Ta2V3P2 in C2/m by DFT (r2SCAN) -> absorption of a small sphere in water (400 to 700 nm) 12 μm²/μm³, absorption of a small sphere in water (700 to 1350 nm) 4.2 μm²/μm³
SrRhGa6 in P4/mmm by DFT (r2SCAN) -> resistivity times mean free path along worst axis 26.5 ×10⁻¹⁶ Ω m²
Rb2Tl3OsO6 in C2/m by DFT (r2SCAN) -> site moments (Os) 0.45 μB
LaAgAu in Immm by DFT (r2SCAN) -> electrons per atom (filled shells, Au 5d) 9.6, band centre from the Fermi level (filled shells, Au 5d) -4.70 eV
TiTaW<sub>2</sub> in F-43m, #216 by DFT (r2SCAN) -> permittivity at 633 nm (ε1) 3.8, permittivity at 633 nm (ε2) 19
Y<sub>10</sub>RuZn<sub>3</sub> in P6<sub>3</sub>/mmc, #194 by DFT (r2SCAN) -> site moments (Ru) -0.06 μB
LaOS in I4/mmm, #139 by DFT (r2SCAN) -> volume 21 Å³ per atom [experiment: LaOS (Cmce): volume = 19.43 Å³/atom (diffraction)]
Sc3CoAg2 in Cmmm by DFT (r2SCAN) (remark: metallic, and in good metals electrons carry most of the heat) -> bulk over shear modulus 2.43, longitudinal sound speed 4.80 km/s, transverse sound speed 2.47 km/s, mean sound speed 2.77 km/s, Debye temperature 312 K, minimum lattice thermal conductivity 0.77 W/(m K)
HfZnGa<sub>2</sub> in P4/mmm, #123 by DFT (r2SCAN) (remark: metallic, and in good metals electrons carry most of the heat) -> electronic thermal conductivity by Wiedemann Franz at 300 K 87 W/(m K), bulk over shear modulus 1.62, longitudinal sound speed 4.63 km/s, transverse sound speed 2.70 km/s, mean sound speed 2.99 km/s, Debye temperature 352 K, minimum lattice thermal conductivity 0.87 W/(m K)
Tl<sub>3</sub>Mg<sub>2</sub>F<sub>7</sub> in I4/mmm, #139 by DFT (r2SCAN) -> electrons per atom (filled shells, Tl 6s) 1.8, band centre from the valence band top (filled shells, Tl 6s) -2.31 eV, electrons per atom (filled shells, Tl 6p) 0.5, band centre from the valence band top (filled shells, Tl 6p) -3.48 eV, electrons per atom (filled shells, F 2p) 5.7, band centre from the valence band top (filled shells, F 2p) -3.11 eV
LaMg<sub>3</sub>Pd<sub>2</sub> in P6/mmm, #191 by DFT (r2SCAN) -> states at the Fermi level per eV per atom of its element (La 5d) 1.36, states at the Fermi level per eV per atom of its element (La 4f) 0.14, states at the Fermi level per eV per atom of its element (Pd 4d) 0.16
C<sub>17</sub>H<sub>15</sub>NO<sub>3</sub> in P-1, #2 by r2SCAN+rVV10 shifted to the HSE06 gap -> refractive index at 589 nm (nearly perpendicular to the bc plane) 1.72, refractive index at 589 nm (at 31° from b) 1.96, refractive index at 589 nm (at 47° from c) 2.08
TlBSe<sub>4</sub> in C2/c, #15 by r2SCAN+rVV10 -> hole density of states mass 2.5 m_e, effective density of valence states at 300 K 1e+20 per cm³, distance to the next valence band 0.27 eV
LaPd<sub>4</sub>In<sub>2</sub>Sn in R-3m, #166 by DFT (r2SCAN) -> states at the Fermi level per eV per atom of its element (La 5d) 1.04, states at the Fermi level per eV per atom of its element (La 4f) 0.078, states at the Fermi level per eV per atom of its element (Pd 4d) 0.23, states at the Fermi level per eV per atom of its element (In 5s) 0.080, states at the Fermi level per eV per atom of its element (In 5p) 0.40, states at the Fermi level per eV per atom of its element (Sn 5s) 0.10
C<sub>6</sub>H<sub>10</sub>ClN<sub>3</sub> in C2/c, #15 by r2SCAN+rVV10 -> mean Bader charge (C) 0.45 e, mean Bader charge (H) 0.20 e, mean Bader charge (N) -1.32 e, mean Bader charge (Cl) -0.77 e
C<sub>12</sub>H<sub>16</sub>Cl<sub>2</sub>CuN<sub>4</sub>O<sub>4</sub> in P2<sub>1</sub>/c, #14 by r2SCAN+rVV10 -> net moment 0.0 μB per atom
La<sub>2</sub>Bi<sub>7</sub>O<sub>14</sub> in P1, #1 by r2SCAN+rVV10 -> electron mass within layers 4.0 m_e, electron density of states mass 7.2 m_e, effective density of conduction states at 300 K 4.8e+20 per cm³, distance to the next conduction band of its spin 2.30 eV, hole mass 5.3 m_e, hole mass within layers 3.8 m_e
MnInAlTe<sub>4</sub> in I-4, #82 by r2SCAN+rVV10 -> bulk over shear modulus 1.99, longitudinal sound speed 3.15 km/s, transverse sound speed 1.73 km/s, mean sound speed 1.92 km/s, Debye temperature 178 K, minimum lattice thermal conductivity 0.36 W/(m K)
CoGaBrCl4 in P-1 by r2SCAN+U+rVV10 -> band centre from the valence band top (filled shells, Br 4p) -1.71 eV, electrons per atom (filled shells, Cl 3p) 5.4, band centre from the valence band top (filled shells, Cl 3p) -2.25 eV
Ca<sub>3</sub>AgHf<sub>3</sub>F<sub>20</sub> in P6<sub>3</sub>/m, #176 by DFT (r2SCAN) -> electron density of states mass 3.8 m_e, effective density of conduction states at 300 K 1.8e+20 per cm³, hole mass 0.62 m_e, hole density of states mass 3.4 m_e, effective density of valence states at 300 K 1.6e+20 per cm³, distance to the next valence band of its spin 0.19 eV
Pr<sub>4</sub>Pd<sub>10</sub>In<sub>21</sub> in C2/m, #12 by DFT (r2SCAN) -> electrons per atom (filled shells, Pr 5d) 2.3, band centre from the Fermi level (filled shells, Pr 5d) -2.30 eV, electrons per atom (filled shells, Pd 4d) 9.3, band centre from the Fermi level (filled shells, Pd 4d) -3.34 eV, electrons per atom (filled shells, In 5s) 1.1, band centre from the Fermi level (filled shells, In 5s) -5.79 eV
VCl<sub>2</sub>F<sub>2</sub> in P2/c, #13 by r2SCAN+U+rVV10 shifted to the HSE06 gap -> refractive index at long wavelengths 1.97, electronic permittivity 3.90, refractive index at 589 nm 2.28, birefringence at long wavelengths 0.450, birefringence at 589 nm 0.767, onset of direct absorption at 1 per μm 2.10 eV
Y<sub>4</sub>CSe<sub>3</sub> in Cmmm, #65 by DFT (r2SCAN) -> elastic constant (C44) 49.4 GPa, elastic constant (C55) 86.1 GPa, elastic constant (C66) 45.9 GPa
LaYAgAu in Amm2 by DFT (r2SCAN) -> field gradient Vzz (Ag) 10.6 ×10²¹ V/m², field gradient's asymmetry (Ag) 0.72
Y<sub>2</sub>AgSi<sub>3</sub> in Imm2, #44 by DFT (r2SCAN) -> field gradient Vzz (Ag) 5.88 ×10²¹ V/m², field gradient's asymmetry (Ag) 0.40
SrIr6Si4 in P-6m2, 193Ir Mössbauer spectrum by DFT (r2SCAN) -> mean isomer shift against Ir metal -0.57 mm/s
C<sub>10</sub>H<sub>20</sub>CuN<sub>2</sub>O<sub>6</sub> in P2<sub>1</sub>/c, #14 by r2SCAN+rVV10 -> distance to the next valence band of its spin 0.00 eV, distance to the valence top of the other spin 0.14 eV
Rb3Y2PuO6 in C2/m by r2SCAN shifted to the HSE06 gap -> refractive index at long wavelengths 1.88, electronic permittivity 3.55, refractive index at 589 nm 1.95, birefringence at long wavelengths 0.095, birefringence at 589 nm 0.112, onset of direct absorption at 1 per μm 2.57 eV
BaAg<sub>2</sub> in P6/mmm, #191 by DFT (r2SCAN) -> energy of formation -0.3 eV per atom
ScHfInGa in P4mm by DFT (r2SCAN) -> interband ε2 (3 eV) 15, interband ε2 (5 eV) 11
LiBiNpS4 in Imma by r2SCAN+rVV10 -> hole mass (along c) 0.60 m_e, hole mass (along b) 0.68 m_e, hole mass (along a) 1.4 m_e
MgIrF6 in P312 by hybrid DFT (HSE06) -> sizes of the largest moments within atomic spheres (Ir) 0.55 μB